First-principles data

SevenNet-0 (machine-learned potential) gives the Pd-Cu-Al compound Pd2CuAl4 in R-3m, #166 a cell volume per atom of 15 Å^3/atom.

r2SCAN+D3(BJ) predicts that C10H4Cl2N2S in P-1, #2 (under 1.5 GPa pressure) has a cell volume per atom of 11 Å^3/atom. Experimentally, C10H4Cl2N2S (P-1) at ambient pressure has a volume of 13.25 Å³/atom (299 K, diffraction).

PBEsol gives CsHN2MoO9 in P21/c a cell volume per atom of 17 Å^3/atom.

sX-LDA predicts that Cs2TeCl4I2 in I4/m has a cell volume per atom of 34 Å^3/atom.

PET-OMAD-S (machine-learned potential) predicts that the Ir-Cu-Al compound Ir2Cu3Al3 in P3m1, #156 (under biaxial strain of +1% in the (0001) plane) has a cell volume per atom of 14 Å^3/atom.

r2SCAN predicts that Tl2NiH4 in I4/mmm has a cell volume per atom of 14 Å^3/atom.

SevenNet-0 (machine-learned potential) predicts that HgSbP in R3m, #160 (remark: doubtful: it relaxed to a cell whose proportions differ from the given one's by over 8%) has a cell volume per atom of 29 Å^3/atom.

PBEsol gives the Fe-Pt compound Fe2Pt in C2/m, #12 a cell volume per atom of 13 Å^3/atom.